DFT results

- MoV [Pm-3m]: PBEsol+SOC (remark: without LO-TO splitting) ω_max(Γ) 300 1/cm
- Cd2CsP2Rb [P4mm]: DFT-PBEsol calculated bandgap 0.49 eV
- Mg2ScZn [F-43m]: DFT-PBEsol (remark: without LO-TO splitting) ω_max(Γ) 281 1/cm
- TiAl3-type Pd3V, under biaxial strain of -1% in the (001) plane: optB88-vdW magnetization M 0.14 μ_B/atom
- NiRu5 [P4/mmm]: PET-OMat-S (machine-learned potential) lowest zone-center optical phonon frequency (negative if imaginary) 101.5 1/cm
- Cd2InLiSe2Te2 [Fmm2]: PET-MAD-S 1.6+D3(BJ) (machine-learned potential) Hill-averaged shear modulus G_H 14.34 GPa, modulus of elasticity (Hill average) 38.07 GPa, ω_max(Γ) of the simulation cell 339.3 1/cm, ΔE_mix vs. I-42m LiCd2InTe4 and I-42m LiCd2InSe4 12.41 meV atom⁻¹, Poisson's ratio from the Hill-averaged bulk and shear moduli 0.327, aggregate compressional wave velocity V_P 3.258 km s⁻¹
- Ag3AuLa2Si4 [C222], at p = 3 GPa: HSE12 calculated bandgap 0.00 eV
- Ag2Ba2F2SeTe [P4mm], under biaxial strain of +1.5% in the (100) plane: PBEsol+D3(BJ) calculated minimum direct energy gap 1.318 eV
- AuBa2Bi [Fm-3m]: GW (G0W0@r2SCAN) calculated minimum direct energy gap 1.337 eV
- AlCrNiTi [F-43m], -2.4% uniaxial deformation along [001]: MACE-MPA-0 (machine-learned potential) lowest zone-center optical phonon frequency (negative if imaginary) 191.0 1/cm
- H6LaRh [R-3m]: DFT-PBEsol volume 8.8 Å^3/atom
- 3R-InSe, -0.8% uniaxial deformation along [11-20]: r2SCANh calculated minimum direct energy gap 1.307 eV [measured: unstrained InSe (rhombohedral, R3m): smallest direct gap 1.35 eV]
- ordered Mg0.2Zn0.8Se [I-4]: DFT (r2SCAN) enthalpy of formation -0.96 eV/atom
- F2Pb [P4_2/mnm]: RS-DDH calculated minimum direct energy gap 6.331 eV [measured: F2Pb (CaF2 type, Fm-3m): band gap 5.0 eV (approximate)]
- ordered Sn0.3Si0.7 [Imm2]: DFT-PBEsol DOS near E_F (about ±0.2 eV) 0.109 states/eV per atom, Hill-averaged shear modulus G_H 38.81 GPa, modulus of elasticity (Hill average) 98.82 GPa, Poisson's ratio from the Hill-averaged bulk and shear moduli 0.273, theoretical Vickers hardness (H_v, empirical model) 5.860 GPa, aggregate compressional wave velocity V_P 5.680 km s⁻¹
- HfMoPtZr [P4mm]: SevenNet-0 (machine-learned potential) (remark: without LO-TO splitting) ω_max(Γ) 175 1/cm
- ordered Cd0.2Zn0.8Se [R3m], under biaxial strain of -0.75% in the (0001) plane: revM11 (remark: doubtful: the k-mesh, or the interpolation on it, may be too coarse) calculated bandgap 7.65 eV [measured: Cd0.2Zn0.8Se (alloy, zincblende, F-43m): band gap 2.37 eV (film, 300 K, spectroscopic ellipsometry)]
- NiSiY [P6_3/mmc]: PET-OMat-S (machine-learned potential) Hill-averaged shear modulus G_H 37.26 GPa, modulus of elasticity (Hill average) 99.41 GPa, elastic stiffness coefficient c11 172.3 GPa, elastic stiffness coefficient c12 100.1 GPa, elastic stiffness coefficient c13 78.85 GPa, elastic stiffness coefficient c33 98.24 GPa
- GaInNSb [Pmn2_1]: DFT (r2SCAN) lowest zone-center optical phonon frequency (negative if imaginary) 48.30 1/cm
- Mg4ZnS3Se2 [R3m], +1% biaxial strain in the (0001) plane, other dimensions held: DFT-PBEsol total (electronic + ionic) dielectric constant 7.7
- As2CrZr [P-3m1]: r2SCAN+rVV10 DOS near E_F (about ±0.4 eV) 0.422 states/eV per atom, largest atomic spin magnetic moment 3.105 μB
- GeN8Y6Zn [P-42m]: PET-OMAD-S (machine-learned potential) elastic stiffness coefficient c44 24.28 GPa, Poisson's ratio from the Hill-averaged bulk and shear moduli 0.407, aggregate compressional wave velocity V_P 5.430 km s⁻¹, transverse sound velocity v_t of the polycrystalline aggregate 2.146 km s⁻¹, θ_D from the mean sound velocity 286.1 K
- HfGeTe [P4/nmm]: DFT-PBEsol elastic stiffness coefficient c44 79.08 GPa, Poisson's ratio from the Hill-averaged bulk and shear moduli 0.237, aggregate compressional wave velocity V_P 4.394 km s⁻¹, transverse sound velocity v_t of the polycrystalline aggregate 2.581 km s⁻¹, θ_D from the mean sound velocity 310.4 K
- CGe8Sn3 [P3m1]: DFT (LDA) elastic stiffness coefficient c33 164.6 GPa, elastic stiffness coefficient c44 33.86 GPa, Poisson's ratio from the Hill-averaged bulk and shear moduli 0.275, theoretical Vickers hardness (H_v, empirical model) 5.367 GPa, aggregate compressional wave velocity V_P 4.449 km s⁻¹, transverse sound velocity v_t of the polycrystalline aggregate 2.478 km s⁻¹
- OSe3Sr4 [Pmmm]: r2SCANh+SOC calculated bandgap 2.77 eV
- KLiTe [P-6m2]: PET-MAD-S 1.6+D3(BJ) (machine-learned potential) compression modulus 20 GPa
- AgCl6CsFrGa [F-43m]: DFT-PBEsol electron effective mass m* 0.25 m_e
- BiS4Sb3Te2 [Cm]: PBEsol+D3 (remark: doubtful: it includes the strain energy of another functional's geometry) ΔE_mix vs. R3m Bi2S2Te and R3m Sb2S2Te -6.351 meV atom⁻¹
- Mo4Ta3 [R3m]: DFT (r2SCAN) mass density 13.31 g/cm³, mean NN distance 2.737 angstrom, lattice constant a 4.523 angstrom, cell length c 19.57 angstrom, average distance from the Ta site to its first coordination shell 2.927 angstrom
- AuCa2Pt [Fm-3m]: hybrid DFT (HSE06) calculated bandgap 0.00 eV
- Pb3Sn2Te6Zn [C2/m]: PET-OMAD-S (machine-learned potential) compression modulus 43 GPa
- PbSSeSn [R3m], at p = 0.5 GPa: DFT (r2SCAN) (remark: doubtful: two programs disagree under PBEsol) cell length c 41.58 angstrom